Calculated properties

CdIn2S4 (Fd-3m) by r2SCAN meta-GGA → net moment 0.00 μB per atom
Cs2Hg2I5Br (P1) by r2SCAN meta-GGA → density 4.58 g/cm³, energy above competing phases 20 meV/atom, cohesive energy 1.98 eV/atom
KCuTh(CN2)3 (P63) by r²SCANh → calculated band gap 3.46 eV
TiV2S4 (C2/m) by DFT (PBEsol) → density 4.35 g/cm³, states at Fermi level 0.55 per eV per atom
Sr2LaTaO6 (I4/m) by r2SCAN meta-GGA → density 6.45 g/cm³, energy above competing phases 48 meV/atom, cohesive energy 6.58 eV/atom
PbTi2SnO6 (Pmm2) by r2SCAN meta-GGA → energy of formation -2.51 eV per atom
KIrCl2F4 (C2/c) by r2SCAN meta-GGA → spin polarisation of a current along its best direction 0.0 %, largest altermagnetic splitting 0.00 eV, mean altermagnetic splitting 0.000 eV, lead of the best altermagnetic order over the best other -4.9 meV per magnetic atom
Cs2Cu2TiS4 (P42/mcm) by HSEsol → volume 24.0 Å³ per atom
Ge3B4O8Te4 (P1) by DFT (PBE) → density 2.75 g/cm³, energy above competing phases 32 meV/atom, cohesive energy 5.21 eV/atom
NaAuF2 (R-3m) by HSE06 hybrid DFT → calculated band gap 3.13 eV
strontium titanate (R-3c) by r2SCAN meta-GGA → energy of formation -3.45 eV per atom [measured: SrTiO3 (Pm-3m): formation enthalpy = -1680.7 kJ/mol (298 K)]
Ho3BiN (Pm-3m) by r2SCAN meta-GGA (remark: 4f moments left out) → net moment 0.00 μB per atom
TaFeGe (P4/nmm) by r2SCAN meta-GGA → density 11.65 g/cm³, cohesive energy 5.77 eV/atom, states at Fermi level 0.40 per eV per atom
α-silver(II) fluoride by r²SCANh → volume 13.9 Å³ per atom [measured: volume = 13.80 Å³/atom (diffraction)]
ErAl3C3 (Pnma) by r2SCAN meta-GGA (remark: 4f moments left out) → net moment 0.00 μB per atom
K2BaSnSe4 (I-42m) by r2SCAN meta-GGA → calculated band gap 2.24 eV
VNi3B5 (Cmcm) by r2SCAN meta-GGA → net moment 0.00 μB per atom
CsTmO2 (R-3m) by r2SCAN meta-GGA → volume 17.8 Å³ per atom
Na2MnNiH6 (P4/mbm) by r2SCAN meta-GGA → largest atomic moment 3.40 μB, magnetisation 0.00 T, lead of parallel spins over the best other order -63 meV per magnetic atom
GdCuSn (P63mc) by r2SCAN meta-GGA → density 8.56 g/cm³, energy above competing phases 6 meV/atom, cohesive energy 4.36 eV/atom, states at Fermi level 0.11 per eV per atom
Ag2AuIn4Pb2 (I4/mmm) by r2SCAN meta-GGA → volume 25.5 Å³ per atom
CsAu2TaSe4 (P2) by r2SCAN meta-GGA → volume 33.8 Å³ per atom
GdZrTeI5 (P1) by r2SCAN meta-GGA → energy of formation -1.30 eV per atom
Sr2Mn2OSe2F2 (I4/mmm) by r2SCAN meta-GGA → net moment 0.00 μB per atom
Li3PO2F4 (Amm2) by HSE06 hybrid DFT → net moment 0.00 μB per atom
ErCu2In (Fm-3m) by DFT (PBE) (remark: 4f moments left out) → net moment 0.00 μB per atom
NiZnB (Cmcm) by r2SCAN meta-GGA → net moment 0.00 μB per atom
Li4SeO5 (C2/c) by HSE06 hybrid DFT → volume 9.6 Å³ per atom
NaHSe (P3112) by r2SCAN meta-GGA → bulk modulus 16 GPa
Ca7Y2O10 (P-1) by r2SCAN meta-GGA → energy of formation -3.33 eV per atom
TlSr2NiO5 (P4/mmm) by r2SCAN meta-GGA → volume 13.4 Å³ per atom
Na2V2B2O9 (R-3) by r2SCAN meta-GGA → density 2.66 g/cm³, cohesive energy 5.65 eV/atom